## Fe3CrV4O16 (space group P2/m, #10)
r²SCAN+U results
bulk modulus: 103 GPa

## Ni4GaGe3 (space group Pmc2_1, #26)
r²SCAN+rVV10 results
bulk modulus: 156 GPa

## BaAl4 (space group I4/mmm, #139)
r²SCAN results
bulk modulus: 54 GPa

## PrU2O6 (space group P-3m1)
r²SCAN results
bulk modulus: 190 GPa

## Li5Ti8O16 (space group P1, #1)
r²SCAN results
bulk modulus: 166 GPa

## chromium antimony trisulfide (CrSbS3) (space group Pnma, #62)
r²SCAN+rVV10 results
bulk modulus: 49 GPa

## TaBSe (space group Cmcm, #63)
r²SCAN results
bulk modulus: 61 GPa

## calcite calcium carbonate
r²SCAN results
bulk modulus: 83 GPa
expt.: bulk modulus = 67 GPa (powder, synchrotron X-ray diffraction to 1.75 GPa)

## orthorhombic indium monosulfide (space group Pnnm, #58)
r²SCAN+rVV10 results
bulk modulus: 34 GPa

## ThMg (space group P4/nmm, #129)
GGA-PBEsol results
bulk modulus: 50 GPa

## GdCuW2O8 (space group P-1)
r²SCAN+U results
bulk modulus: 103 GPa

## Li5NiMn2O8 (space group C2/m, #12)
r²SCAN+U results
bulk modulus: 129 GPa

## Cs2Cu2ZrS4 (space group C222, #21)
r²SCAN+rVV10 results
bulk modulus: 36 GPa

## ordered HgTe0.8S0.2 (space group R3m, #160)
r²SCAN+rVV10 results
bulk modulus: 45 GPa

## Sc2CoIn (space group Fm-3m)
r²SCAN results
bulk modulus: 85 GPa

## Sr3MgZn3 (space group Imm2, #44)
r²SCAN results
bulk modulus: 27 GPa

## Cu5Zn6V6O26 (space group P-1, #2)
r²SCAN+U results
bulk modulus: 90 GPa

## HfRh2Au (space group P4/mmm, #123)
r²SCAN results
bulk modulus: 219 GPa

## trirutile-type Al2TeO6
r²SCAN results
bulk modulus: 228 GPa

## In8BiAs7 (space group F-43m, #216)
r²SCAN results
bulk modulus: 53 GPa

## ordered PbZr0.5Ti0.5O3 (space group P4mm, #99)
r²SCAN results
bulk modulus: 108 GPa
expt.: PbZr0.5Ti0.5O3 (alloy): bulk modulus = 76 GPa (ceramic, sample possibly porous)

## Tl2SnTeSe4 (space group I4/mcm, #140)
r²SCAN+rVV10 results
bulk modulus: 31 GPa

## V3Fe (space group Pm-3n, #223)
GGA-PBEsol results
bulk modulus: 235 GPa

## titanium oxysulfate (TiO(SO4)) (space group C2/c, #15)
r²SCAN+rVV10 results
bulk modulus: 79 GPa

## Cd3Te2S (space group Imm2, #44)
r²SCAN results
bulk modulus: 46 GPa

## Ag2ZnSiSe2S2 (space group C2)
r²SCAN results
bulk modulus: 62 GPa

## YbTl3 (space group Pm-3m)
r²SCAN results
bulk modulus: 40 GPa

## delafossite copper scandium oxide (space group R-3m, #166)
r²SCAN+U results
bulk modulus: 148 GPa

## AgHgCdAlS4 (space group I-4, #82)
r²SCAN+rVV10 results
bulk modulus: 67 GPa

## perite (PbBiO2Cl)
r²SCAN results
bulk modulus: 52 GPa
expt.: PbBiO2Cl (tetragonal Sillen X, I4/mmm): bulk modulus = 56 GPa (powder, 300 K, high-pressure synchrotron XRD)

## NbNiGe2 (space group P4/nmm)
r²SCAN results
bulk modulus: 164 GPa

## Cd5Al2Te8 (space group I-4m2, #119)
r²SCAN+rVV10 results
bulk modulus: 36 GPa